r2SCAN+SOC gives trigonal RaSr2S3 (No. 164) (remark: doubtful: it includes the strain energy of another functional's geometry) a formation energy per atom of -2.40 eV atom⁻¹.
LDA gives the (0001) rhombohedral Ag6Al surface (No. 148) (11.6 Å slab) a WF of 4.79 eV.
vdW-DF3-opt1 gives Ta incorporated on the Ge sublattice in tetragonal GeO2 (substitution level 1/16) (remark: doubtful) a substitution energy of -2.55 eV.
SevenNet-l3i5 (machine-learned potential) gives monoclinic EuSnF7 (No. 4) a volume of 16.3 Å³/atom. Experimentally, it has a volume of 15.08 Å³/atom (293 K, diffraction).
r²SCAN predicts that the (11-20) surface of Pb2SnSTe2 (P-3m1) (6.6 Å film) has an E_surf of 0.49 J m-2.
HSE12s gives the (11-20) trigonal La6Co2Pd surface (No. 162) (7.0 Å slab) a calculated band gap of 0.00 eV.
HSE12s gives NbW2Pt2Si6 (Cm) a volume of 14.3 Å³/atom.
DD-r2SCANH predicts that Hf incorporated on the Ga sublattice (site 2 of 2) in monoclinic Ga2S3 (substitution level 1/12) has a calculated largest gap near EF of 1.941 eV, a calculated gap between the highest occupied and lowest unoccupied levels of 1.168 eV, a total magnetization of the cell of 1 μB and a maximum local spin moment of 0.320 μB. Experiment gives undoped Ga2S3 (Cc) a band gap of 3.2 eV.
HSE03 predicts that La substituting for Ca (14-fold site) in Ca4AuAg2In (R-3m) (1 in 16) has a density of states within about 0.4 eV of the Fermi energy of 0.508 states/eV per atom.
HSE06 gives tetragonal ordered MgS0.5Te0.5 (No. 122) a Hill shear modulus of 16.94 GPa, a VRH Young's modulus of 45.51 GPa, an elastic stiffness coefficient c11 of 60.72 GPa, an elastic stiffness coefficient c12 of 40.96 GPa, an elastic stiffness coefficient c13 of 42.59 GPa and an elastic stiffness coefficient c33 of 62.61 GPa.
HSE06 gives tetragonal CdIn5Al2Sb8 (No. 82) (dopants far apart) (remark: doubtful: it includes the strain energy of another functional's geometry) a pair association energy (negative favors association) of -0.008 eV.
HISS predicts that orthorhombic InCdBr3 (No. 62) has a calculated smallest direct gap of 3.164 eV.
optB86b-vdW predicts that Zr incorporated on the Sc sublattice in rhombohedral Sc2SbTe (No. 166) (substitution level 1/14) (remark: doubtful: it includes the strain energy of another functional's geometry) has a substitution energy of 1.05 eV.
r2SCAN+D3(BJ)-ATM gives the (1 0 0) tetragonal NaAg2AsO4 surface (No. 121) (9.9 Å slab) an ionization potential (IP) of 5.64 eV.
HSE12 predicts that tetragonal AuAgIn4 (No. 123) has a density of states within about 0.4 eV of the Fermi energy of 0.280 states/eV per atom.
LDA predicts that monoclinic HfZr3SiN2 (No. 5) has a density of states within about 0.4 eV of the Fermi energy of 0.538 states/eV per atom.
r²SCAN gives the (1 1 0) cubic VMnFeGa surface (No. 216) (4.0 Å slab) (remark: doubtful) a magnetization M of 0.85 μ_B/atom.
PBEsol gives cubic MnNi2O4 (No. 227) (remark: doubtful: two programs disagree under PBEsol) a density of states within about 0.4 eV of the Fermi energy of 0.790 states/eV per atom and a maximum local spin moment of 0.000 μB.
HISS gives the (1 0 0) orthorhombic ordered Zr0.5Ti0.5AsTe surface (No. 44) (5.4 Å slab) a WF of 4.17 eV.
N12-SX gives the (11-20) hexagonal YAlCO surface (No. 186) (8.6 Å slab) an electron affinity (EA) of 1.53 eV.
WC gives S incorporated on the N sublattice (site 2 of 2) in trigonal In6N2P3As (No. 156) (substitution level 1/8) (remark: doubtful: the moment doesn't fit the electron count, so bands are partly filled on this k-mesh) a total magnetization of the cell of 0.715 μB and a maximum local spin moment of 0.080 μB.
BLYP predicts that Zn substituting for Al in Mg2RhAl4Ge2 (C2/m) (1 in 16) has a density of states within about 0.4 eV of the Fermi energy of 0.212 states/eV per atom.
r2SCAN+D3(BJ)-ATM+SOC predicts that Ag substituting for Au in Au3Cu (Pm-3m) (1 in 24) has a density of states within about 0.4 eV of the Fermi energy of 0.294 states/eV per atom.
r²SCAN predicts that neutral interstitial La in tetragonal La2Pt2Pd4B (No. 139) (36-atom simulation cell) has a largest atomic shift in the host crystal of 2.138 Å.
r2SCAN+rVV10 gives neutral interstitial O in cubic K2Pb2O3 (No. 199) (28-atom simulation cell) a calculated largest gap near EF of 0.948 eV and a calculated gap between the highest occupied and lowest unoccupied levels of 0.948 eV.
PBEsol gives tetragonal LaSnSe (No. 129) a volume of 27.4 Å³/atom.
PBEsol predicts that neutral interstitial F in monoclinic MgV2O2F6 (No. 5) (33-atom supercell, elemental reference states) has a defect formation enthalpy ΔHf of -2.83 eV.
LDA predicts that a (010) film of MnFe6Al5 (about 12 Å thick ({110} on the underlying cubic axes), with Sn for the outermost Al) has a WF of 4.18 eV.
LDA predicts that a neutral Se vacancy defect in monoclinic Pb7SnS4Se4 (No. 10) (32-atom supercell, elemental reference states) (remark: doubtful: it includes the strain energy of another functional's geometry) has a defect formation enthalpy ΔHf of 2.41 eV.
r2SCAN+SOC predicts that the (10-10) surface of NbMo6 (R-3) (10.2 Å film) has a WF of 4.27 eV.
SevenNet-l3i5 (machine-learned potential) predicts that orthorhombic ordered LaP0.8As0.2 (No. 71) (remark: without LO-TO splitting) has a highest optical phonon frequency at Γ of 243 cm⁻¹.
HSE06 predicts that a neutral Se-on-In antisite defect in triclinic InSnSe3 (No. 2) (30-atom supercell, elemental reference states) (remark: doubtful: it includes the strain energy of another functional's geometry) has a defect formation enthalpy ΔHf of 2.21 eV.